PET-MAD-S 1.6 (machine-learned potential) gives B4AlP3As2 (space group R3m, no. 160) a second-order elastic constant C44 of 86.42 GPa, a ν_VRH of 0.176, a Vickers hardness (empirical model) of 15.18 GPa, a longitudinal sound speed in the polycrystalline material of 8.303 km/s, a polycrystalline transverse sound velocity of 5.204 km/s and an elastic Debye temperature θ_D of 708.0 K.

HSE gives CaZn3Se3Te (space group R3m) a lowest zone-center optical phonon frequency (negative if imaginary) of 18.27 cm⁻¹.

HSEsol predicts that MgTiCu4In2 (space group P4/mmm) (remark: without LO-TO splitting) has a maximum zone-center phonon frequency (no LO-TO splitting) of 256 cm⁻¹.

GGA-PBEsol gives Ta8Al2SiGe (space group P422, no. 89) a cell volume per atom of 16.4 Å³/atom.

HSE predicts that Sc2SbBi (space group P63/mmc, no. 194) (+1.5% biaxial strain in the (0001) plane) has a theoretical E_g of 0.00 eV.

r²SCAN gives lithium tetraselenophosphate (Li3PSe4) (space group Pmn21, no. 31) (at 6 GPa) (remark: doubtful: two programs disagree under PBEsol) a theoretical E_g of 2.30 eV.

CHGNet 0.3.0 (machine-learned potential) gives NaRhF6 (space group R-3, no. 148) (remark: without LO-TO splitting) a maximum zone-center phonon frequency (no LO-TO splitting) of 613 cm⁻¹.

PET-OMat-S (machine-learned potential) gives Ni6Ge2Si (space group P-62m) an E_f of -0.39 eV/atom.

GGA-PBEsol predicts that Ba3SSe2 (space group Immm) has an E_f of -2.07 eV/atom.

HSE predicts that PdS6F2 (space group C2/m, no. 12) has a theoretical direct band gap of 2.571 eV.

PET-OMAD-S (machine-learned potential) gives lonsdaleite silicon (+3% biaxial strain in the (10-10) plane) an E_strain of 20.04 meV/atom and an average in-plane stress (tensile positive) of 5.228 GPa.

r²SCAN gives orthorhombic ruthenium diboride an a-axis lattice constant of 2.867 Å, a b-axis length of 4.643 Å, a unit-cell parameter c of 4.039 Å, a crystal density of 7.578 g/cm³, an average nearest-neighbor distance of 1.933 Å and a shortest Ru nearest-neighbour distance of 2.157 Å. Experimentally, it has a = 2.866 Å (powder XRD, on the paper's own axes) and a density of 7.567 g/cm³ (X-ray).

r²SCAN gives Mg2HgN2 (space group I4/mmm, no. 139) (remark: doubtful) a ⟨d⟩ from the Hg site to its 2 NNs of 2.081 Å.

r²SCAN predicts that Ge11Sn5 (space group P3m1, no. 156) has a cell volume per atom of 26.6 Å³/atom.

r2SCANh gives FrScTe2 (space group P63/mmc) a theoretical E_g of 1.72 eV.

HSE predicts that niobium gallium carbide (Nb2GaC) (space group R3m, no. 160) (remark: without LO-TO splitting) has a maximum zone-center phonon frequency (no LO-TO splitting) of 657 cm⁻¹.